First-principles data

r2SCAN+D3(BJ) gives Cs2La2SSe3 (P3m1) a computed bandgap energy of 2.58 eV.

PBEsol gives Fe2CuAl3 (P4/mmm, no. 123) (+0.75% strain applied along the [110] axis) a computed bandgap energy of 0.00 eV.

r2SCAN+D3(BJ) predicts that trigonal Se (P3121, no. 152) has a computed bandgap energy of 1.12 eV. When it is measured, the band gap is 1.74 eV.

HSEsol predicts that PdTe (R3m, no. 160) has a computed bandgap energy of 0.00 eV. Measurements on PdTe (P63/mmc) find a band gap of 0 eV (a metal, no gap).

PBEsol predicts that Heusler MnCo2Ge (under biaxial strain of -4.5% in the (001) plane, other dimensions fixed) has a computed bandgap energy of 0.00 eV. Experimentally, unstrained MnCo2Ge (L21 Heusler, Fm-3m) has a band gap of 0 eV (metallic, no gap).

TM predicts that Pd2In3 (P-3m1) (+2.4% uniaxial strain along [0001], other dimensions held) has a computed bandgap energy of 0.00 eV.

DD-RSH-CAM predicts that cubic SnO2 (Pa-3, no. 205) has a computed bandgap energy of 3.57 eV. As measured, SnO2 (rutile, P42/mnm) has a band gap of 3.7 eV (0 K).

HSE06+D3(BJ) gives ordered Ge0.5Si0.5C (P-6m2, no. 187) (+1% strain applied along the [11-20] axis) a computed bandgap energy of 2.06 eV.

LDA (VWN) predicts that Ca3MgCu2 (P4/mmm, no. 123) (under biaxial strain of -1% in the (100) plane) has a computed bandgap energy of 0.00 eV.

B3PW91 gives Cd2Zn2S3Te (R3m) a computed bandgap energy of 0.86 eV.

BEEF-vdW gives Cs2Pt3Se4 (Fmmm, no. 69) a computed bandgap energy of 1.29 eV.

PBEsol predicts that MgPt2Al (P4/mmm, no. 123) (lattice parameters set to MgAu2Al values) has a computed bandgap energy of 0.00 eV.

r2SCAN0 predicts that ordered In0.5Ga0.5N (R3m, no. 160) (under biaxial strain of +2% in the (0001) plane, other dimensions fixed) has a computed bandgap energy of 2.02 eV. Measurements on In0.5Ga0.5N (alloy, wurtzite, P63mc) find a band gap of 1.75 eV (film, 295 K, optical absorption).

r2SCAN gives HfIrCu4 (F-43m) a computed bandgap energy of 0.00 eV.

r2SCAN+D3(BJ) predicts that Ca2Sn3O8 (C2/m, no. 12) (-2% strain applied along the [010] axis) has a computed bandgap energy of 3.34 eV.

PBEsol+SOC gives VZr2S6 (P-31m, no. 162) a computed bandgap energy of 0.00 eV.

r2SCAN predicts that LaIn2 (Imma, no. 74) has a computed bandgap energy of 0.00 eV.

WC gives B2AsSb (R3m, no. 160) (under biaxial strain of +1.6% in the (0001) plane) a computed bandgap energy of 0.87 eV.

HSE06 predicts that BaSrMg3O5 (Imm2, no. 44) has a computed bandgap energy of 3.11 eV.

GW (G₀W₀@HSE06) gives ordered BeZn0.5Cd0.5Se2 (I-4, no. 82) a computed bandgap energy of 3.76 eV.

r2SCAN predicts that Si3P4 (Fd-3m, no. 227) has a computed bandgap energy of 0.00 eV.

SCAN0 predicts that Mg2SiO4 (Imma, no. 74) has a computed bandgap energy of 7.05 eV. As measured, Mg2SiO4 (forsterite, Pnma) has a band gap of 8.7 eV (300 K, normal-incidence specular reflectance).

LDA predicts that VRhSb (F-43m, no. 216) (under 2.5 GPa) has a computed bandgap energy of 0.00 eV.

HISS gives SrNi2Cu3 (P6/mmm, no. 191) a computed bandgap energy of 0.00 eV.